Calculated properties

When Hf2Ge [I4/mcm] (-3% (001) biaxial strain) is calculated with GGA-PBEsol, the calculated band gap is 0.0 eV. In the lab, unstrained Hf2Ge (I4/mcm) shows a band gap of 0 eV (metallic, no gap).
When AuS2Cl [C2221] is calculated with GGA-PBEsol, the calculated band gap is 1.1 eV.
We ran HSE06 hybrid DFT on WMoIrCo [Pmmm] and found that its calculated band gap is 0.0 eV.
We ran HSE06+D3(BJ) on ZrPtSe2Te2 [P3m1] (+1.5% axial strain along [11-20] at fixed cross-section) and found that its calculated band gap is 0.0 eV.